Simulation summary

Pd2LiP in Fm-3m; DFT-r2SCAN; ΔH_f: -0.5 eV/atom
Mn2HF3 in P4/nmm; r2SCAN+U; net magnetic moment μ: 0.0 μB per atom
ZnLiNaS2 in P3m1; DFT-r2SCAN; ΔH_f: -1.3 eV/atom
Fe3ZnSn2 in P6/mmm; DFT-r2SCAN; theoretical density: 7.51 g/cc; E_compound − E_competing phases: 104 meV/atom; cohesive energy (E_coh): 3.57 eV/atom; density of states at the Fermi energy: 0.39 per eV per atom
CuNb2Hf in P4/nmm; DFT-r2SCAN; theoretical density: 10.24 g/cc; E_compound − E_competing phases: 30 meV/atom; cohesive energy (E_coh): 5.84 eV/atom; density of states at the Fermi energy: 1.07 per eV per atom
Al9Co2Sr in Cmc21; DFT-r2SCAN; theoretical density: 3.70 g/cc; E_compound − E_competing phases: 197 meV/atom; cohesive energy (E_coh): 3.83 eV/atom; density of states at the Fermi energy: 0.43 per eV per atom; vs lab value: Al9Co2Sr (P6/mmm): density = 3.49 g/cm³ (single crystal, measured density)
Cs4HgCdSn2 in Pmma; G0W0 from r2SCAN; electron energy at the onset of rapid impact ionization from G0W0: 2.4 eV; computed G₀W₀ QP energy gap taken as input to the ionization rates: 0.72 eV; G0W0 onset energy for rapid impact ionization by hot holes: 1.3 eV; electron lifetime τ(E_c + 15 eV) from G_0W_0: 0.52 fs
W3N (11-20) in R-3c; DFT-r2SCAN; surface energy σ: 2.7 J/m2
chalcopyrite MgSiAs2 in I-42d, (102) surface; DFT-r2SCAN; surface energy σ: 0.8 J/m2
Ge2Te3 in R-3; r2SCAN+rVV10; shear modulus: 11 GPa; modulus of elasticity: 27 GPa
NaCuO2 in C2/m, temperature: 300; Boltzmann equation in PET-MAD, on a structure that the potential relaxed and DFT didn't; orientationally averaged κ_ph at T = 300 K from the BTE with MLIP force constants: 17.20 W/m·K; κ_L along the highest-κ_L direction (BTE, MLIP, 300 K): 36.23 W/m·K; lattice thermal conductivity along the least conductive direction at 300 K (BTE, machine-learned potential): 5.42 W/m·K; lattice thermal conductivity anisotropy ratio κ_max/κ_min at 300 K (BTE, machine-learned potential): 6.69; direction-averaged LTC in the isotopically pure limit at 300 K (MLP-based phonon BTE): 17.33 W/m·K; phonon ⟨Γ/ω⟩ at 300 K (MLIP, BTE): 2.05 %
KF in P63/mmc, temperature: 300; DFT-r2SCAN; κ_L along c at 300 K (r2SCAN-BTE): 4.20 W/m·K; vs lab value: KF (Fm-3m): thermal conductivity = 7.1 W/(m K) (273 K, sample pressed at 8000 atm)
SnScCsS4 in P-1; HSEsol; net magnetic moment μ: 0.0 μB per atom
PtSnO4 in P-421m; DFT-r2SCAN; V/N: 11 Å3/atom
Sc4Ca6Li2O11 in Pmmm; DFT-r2SCAN; median-to-maximum ratio of the plasma frequencies along the three principal axes: 0.85; total solar absorptance of a smooth, flat surface: 84 %; visible light transmission (VLT) at 200 nm film thickness: 7 %; localised surface plasmon Q factor (−ε_1/ε_2) for 555 nm light: 0.00; R at 555 nm: 14 %; ΔR between polarizations at 555 nm: 6 points
LaCaSe2 in P4/mmm; DFT-r2SCAN; theoretical density: 5.09 g/cc; E_compound − E_competing phases: 47 meV/atom; cohesive energy (E_coh): 5.01 eV/atom; density of states at the Fermi energy: 0.33 per eV per atom
ScAgSe2 in P-3m1; perturbation theory (r2SCAN); ε_∞ used in AMSET: 10.2
ZnAg2SiTe4 in I-4, temperature: 600, bands: hse06, carriers: holes, doping: 19; strained cells' levels (r2SCAN, without spin-orbit coupling); valence-band deformation potential: 2.4 eV
BeZn2Te2Se in Cmc21; r2SCAN+rVV10; shear modulus: 32 GPa; modulus of elasticity: 81 GPa
Ru3TaC (100) in Pm-3m; r2SCAN+rVV10; electron work function: 4.3 eV
Li6GeSbS2 in I4/mmm; vdW-DF3-opt2; theoretical density: 2.95 g/cc; E_compound − E_competing phases: 115 meV/atom; density of states at the Fermi energy: 0.16 per eV per atom
Pb13Ga2Y5 in P2/m; DFT-r2SCAN; ΔH_f: -0.4 eV/atom
HgTe in Pnma; r2SCAN+rVV10; V/N: 32 Å3/atom; vs lab value: HgTe (F-43m): volume = 33.70 Å³/atom (diffraction)
CaDy3Ni6P6O2 in P4mm; DFT (LDA); V/N: 14 Å3/atom
InLi3P2 (101) in P42/nmc; DFT-r2SCAN; surface energy σ: 0.7 J/m2
WMgO4 in P-1; r2SCAN+U, of the electrons alone, at long wavelengths; Δn: 0.242; optical index n: 1.927; vs lab value: WMgO4 (P2/c): refractive index = 2.016 (at 1064 nm, middle principal value, prisms)
ordered W0.25Mo0.75S2 in R3m; HSE06+D3; net magnetic moment μ: 0.0 μB per atom
delafossite-type NbCuN2; DFT-r2SCAN; ΔH_f: -0.6 eV/atom
BeMgC in P4/nmm; r2SCAN+rVV10; V/N: 9 Å3/atom
Lu3Se4 in I4/mmm; r2SCAN+rVV10; shear modulus: 49 GPa; modulus of elasticity: 120 GPa
Na5C8S2 in Amm2, non-spin-polarized; DFT-r2SCAN; theoretical density: 1.91 g/cc; cohesive energy (E_coh): 5.27 eV/atom; density of states at the Fermi energy: 0.165 per eV per atom
Ca11Si2N10 in Cm, non-spin-polarized; DFT-r2SCAN; theoretical density: 2.61 g/cc; cohesive energy (E_coh): 4.57 eV/atom